Si4Ge3C (P-43m) (+1% uniaxial strain along [111]) was studied in SevenNet-0 (machine-learned potential), where its volume equals 18.5 Å³ per atom.

monoclinic Li₂CrO₃ (C2/m) was studied in AM05 (remark: not the ground state), where its calculated band gap equals 0.00 eV.

Within PBEsol, tetragonal RuNi (P4/mmm) (-1.5% uniaxial strain along [100]) is found to have a lowest optical phonon at the zone centre (negative if imaginary) of 185.3 cm⁻¹.

MgO (Fm-3m) was studied in rVV10, where its calculated band gap equals 4.46 eV. In experiments on it, the band gap is 7.77 eV (reflectance).

Within PBE, B1 NbC (remark: without LO-TO splitting) is found to have a highest zone-center phonon of 522 cm⁻¹. As measured, it has a zone-centre TO phonon of 567 cm⁻¹ (zone-centre optical mode, TO and LO not distinguished).

monoclinic Cs₂AuCuO₂ (C2/m) was studied in HSE06, where its calculated smallest direct gap equals 2.272 eV.

Within mBJ, tetragonal Pb₂TiSnO₆ (P4/mmm) is found to have a calculated band gap of 2.47 eV.

monoclinic Ga₂Al₂PAs₃ (Cm) (-2% uniaxial strain along [100]) was studied in PBE, where its hole mass (harmonic mean over directions) equals 0.199 m_e.

Within PBE, rhombohedral Ba₄HfO₆ (R3̄c) (+0.5% biaxial strain in the (0001) plane) is found to have a lattice constant a of 10.50 Å, a lattice constant c of 12.90 Å, a density of 6.659 g/cm³, a mean distance to the nearest neighbour of 2.370 Å, a shortest distance from O to its first shell of neighbours of 2.134 Å and a longest distance from O to its first shell of neighbours of 2.134 Å.

Bi2P2Te3 (R-3m) (on the lattice of Bi2P2Se3) was studied in r2SCAN, where its density of states within about 0.2 eV of the Fermi level equals 0.484 states/eV per atom.

Within HSEsol, VS (Cmcm) (remark: doubtful: a missing or small moment may come from starting with too little spin, or none) is found to have a calculated band gap of 0.00 eV.

Sn3SSeTe (I4mm) (+2% biaxial strain in the (100) plane) was studied in PBEsol, where its volume equals 28.0 Å³ per atom.

Within PBE, monoclinic BiFe₂SbO₆ (Cm) (remark: doubtful) is found to have a density of states within about 0.2 eV of the Fermi level of 0.118 states/eV per atom and a spin polarisation near the Fermi level of -12.59 %.

orthorhombic ScB₃N₄ (Imm2) (at 3 GPa) was studied in r²SCAN+rVV10, where its volume equals 9.8 Å³ per atom.

Within LDA, trigonal La₂YScO₆ (P3m1) (remark: doubtful: it includes the strain energy of another functional's geometry) is found to have a formation energy of -3.68 eV per atom.

Within PET-MAD-S 1.6 (machine-learned potential), tetragonal Pb₃C₂Ge (I4̄m2) (remark: without LO-TO splitting) is found to have a highest zone-center phonon of 614 cm⁻¹.